First-principles data

| Compound | Symmetry | Case | Method | Remark | Highest-frequency Γ mode without LO–TO splitting [cm^-1] | experiment |
|---|---|---|---|---|---|---|
| Cr2MnTe4 | C2/m, no. 12 | - | MACE-MPA-0 (machine-learned potential) | without LO-TO splitting | 200 | - |
| BiO4Sb | Cmmm, no. 65 | uniaxial strain ε = +0.8% along [001] | DFT-PBE | without LO-TO splitting | 662 | unstrained BiO4Sb (C2/c): highest zone-centre phonon = 783 cm⁻¹ (powder, Raman) |
| Nb3S8Sn | R3m, no. 160 | - | GFN1-xTB (tight binding) | doubtful: it relaxed to a cell whose proportions differ from the given one's by over 8%; without LO-TO splitting | 356 | - |
| S2Ti | - | ultrathin sheet | RPBE | without LO-TO splitting | 367 | - |
| Al2Cu3Ni3 | Pmm2, no. 25 | - | PET-OMat-S (machine-learned potential) | without LO-TO splitting | 334 | - |
| HfO8V2W | Cmm2, no. 35 | - | PET-OMat-S (machine-learned potential) | without LO-TO splitting | 837 | - |
| GaInN2 | P3m1, no. 156 | uniaxial strain ε = -1% along [11-20] | DFT-PBEsol | without LO-TO splitting | 649 | - |
| HgS2Zn | P3m1, no. 156 | - | DFT-PBEsol | without LO-TO splitting | 325 | - |